First-principles data

C3H7CdNO6 [Pna21] by r2SCAN+rVV10 -> volume 9.7 Å3/atom [lab value: volume 9.98 Å³/atom (293 K, diffraction)]
Sr2CaAlO4F [Fmmm] by r²SCAN -> electron occupation of the 3p subshell per aluminum atom 0.7, Al 3p-band center vs. VBM (occupied states) -2.66 eV, electron occupation of the 2p subshell per oxygen atom 5.3, O 2p-band center vs. VBM (occupied states) -1.67 eV, electron occupation of the 2p subshell per fluorine atom 5.8, F 2p-band center vs. VBM (occupied states) -4.58 eV